Calculated properties

When VAgZn6 intermetallic (space group P4/mmm, tetragonal) is calculated with PET-MAD-S 1.6 (machine-learned potential) (remark: doubtful: it relaxed to a cell whose proportions differ from the given one's by over 8%; without LO-TO splitting), the maximum zone-center phonon frequency (no LO-TO splitting) is 256 cm⁻¹.

We ran r²SCAN on K2SrPbI6 (space group Fm-3m) and found that its formation energy per atom is -1.53 eV atom⁻¹.

In the lab, unstrained CuAl0.5Ga0.5Se2 (alloy) shows a band gap of 2.21 eV (single crystal, 10 K, from A exciton series, wavelength-modulated reflectivity). We ran SG4 on Cu2GaAlSe4 (space group Aem2) (+2.4% biaxial strain in the (001) plane) and found that its calculated band-gap energy is 0.00 eV.

When K3Ba6SbP2O3 (space group C2/m, monoclinic) is calculated with PBEsol, the formation energy per atom is -1.46 eV atom⁻¹.

We ran MACE-MPA-0 (machine-learned potential) on Ru3Ni5 intermetallic (space group Cmmm, orthorhombic) (remark: without LO-TO splitting) and found that its maximum zone-center phonon frequency (no LO-TO splitting) is 203 cm⁻¹.

We ran HSE06 on CdZrSi2O7 (space group C2, monoclinic) (-3% uniaxial strain along [100]) and found that its calculated direct gap Eg,dir is 5.678 eV, its hole conductivity effective mass (directional harmonic mean) is 2.563 m_0, its strain energy per atom is 6.963 meV per atom and its σ (uniaxial, tension positive) is -5.839 GPa.

We ran r²SCAN on USn3 intermetallic (space group P4/mmm, tetragonal) (+4.5% biaxial strain in the (110) plane, other dimensions held) and found that its DOS within ~0.4 eV of EF is 0.685 states/eV per atom and its highest spin moment of any atom is 2.553 μ_B.

In the lab, unstrained Cs2UO2Cl4 (C2/m) shows a highest zone-centre phonon of 922 cm⁻¹ (infrared spectroscopy). We ran PBEsol on Cs2UO2Cl4 (space group C2/m, monoclinic) (+1.5% biaxial strain in the (010) plane) (remark: without LO-TO splitting) and found that its maximum zone-center phonon frequency (no LO-TO splitting) is 883 cm⁻¹.

When TiTa2NbS8 (space group P2/m) is calculated with r2SCAN+D3(BJ), the mean atomic volume is 19.3 Å3/atom.

When La2Pd3CuAl4 intermetallic (space group P-4m2, tetragonal) is calculated with PET-OMAD-S (machine-learned potential), the wavenumber of the lowest-lying optical phonon at the Brillouin zone centre (negative if imaginary) is 45.79 cm⁻¹.

In the lab, unstrained Li2MnSnSe4 (orthorhombic) shows a band gap of 2.03 eV. We ran HSE06 on Li2MnSnSe4 (lithium manganese tin selenide) (space group I-4, tetragonal) (+3% biaxial strain in the (110) plane, other dimensions held) and found that its calculated band-gap energy is 2.42 eV.

We ran WC on Hf2Nb3MoC4 (hafnium niobium molybdenum carbide) (space group P3m1, trigonal) (remark: doubtful: it includes the strain energy of another functional's geometry) and found that its formation energy per atom is -0.40 eV atom⁻¹.

When Ca2TiSnPN3 (space group Pm) (-2.4% biaxial strain in the (001) plane) is calculated with PET-OMAD-S (machine-learned potential), the strain energy per atom is 11.58 meV per atom and the half-trace of the in-plane stress tensor (compression negative) is -5.370 GPa.

When YPd5Al2 intermetallic (space group I4/mmm, tetragonal) (at 10 GPa) is calculated with BEEF-vdW, the mean atomic volume is 15.3 Å3/atom.

When TiIr intermetallic (space group P4/mmm, tetragonal) (-0.8% uniaxial strain along [001]) is calculated with r²SCAN, the DOS within ~0.2 eV of EF is 0.886 states/eV per atom, the mean magnitude of the group velocity on the Fermi surface is 4.446 10⁵ m/s and the σ (uniaxial, tension positive) is -1.780 GPa.

When CdB2O4 (space group I4/m, tetragonal) (-2.4% uniaxial strain along [001]) is calculated with MACE-MPA-0 (machine-learned potential), the mean atomic volume is 10.7 Å3/atom.